Calculated properties

SnGeInSb₃Te₈ (space group Pm, No. 6) / r²SCAN / computed band gap: 0.00 eV
SnSi₄C₅ (space group I-4m2, No. 119), +1.5% (001) biaxial strain, out-of-plane dimension fixed / PBE0 / computed band gap: 2.73 eV
HgCdSTe (space group P3m1, No. 156) / PBE0 / computed band gap: 0.64 eV
Li₂TaNbO₆ (space group R3, No. 146), R3 ordering, 40% unlike pairs / r²SCAN+rVV10 / computed band gap: 2.70 eV
Si₃GeN₄SeO (space group P1, No. 1), (100) plane strained biaxially by +0.75% / PBE / computed band gap: 3.67 eV
CdI2-type nickel dioxide, (0001) plane strained biaxially by +0.75% / HSE06 / computed band gap: 2.27 eV
HfZrTa₂S₈ (space group P422, No. 89), cell parameters taken from HfZrTi₂S₈ / PBE / computed band gap: 0.00 eV
SnSiO₄ (space group P2₁/c, No. 14), -1% [100] uniaxial strain / HSE06@PBE / computed band gap: 4.04 eV
MgZnSn₂O₆ (space group R3, No. 146) / rSCAN / computed band gap: 2.63 eV
tantalum arsenide (TaAs) (space group P-6m2, No. 187), (0001) plane strained biaxially by +1.5% / PBE / computed band gap: 0.00 eV
Ge₄SiC₃ (space group P3m1, No. 156) / AM05 / computed band gap: 0.00 eV
In₂Ga₃N₅ (space group R3m, No. 160) / HSE06 / computed band gap: 1.25 eV [expt.: In2Ga3N5 (alloy, P63mc): band gap = 2.05 eV (film, optical transmission)]
BaPbZr₂O₆ (space group I4mm, No. 107) / PBE0@PBE / computed band gap: 5.74 eV
ScPb₂TaO₆ (space group Pmm2, No. 25), +2% [001] uniaxial strain, lateral dimensions fixed / r²SCAN / computed band gap: 2.92 eV
SRO (SrRuO₃) (space group Imma, No. 74) / vdW-DF-C09 / computed band gap: 0.00 eV [expt.: SrRuO3 (phase not stated): band gap = 0 eV (metallic, no gap)]
InScO₃ (space group C2/m, No. 12) / PBEsol / computed band gap: 2.86 eV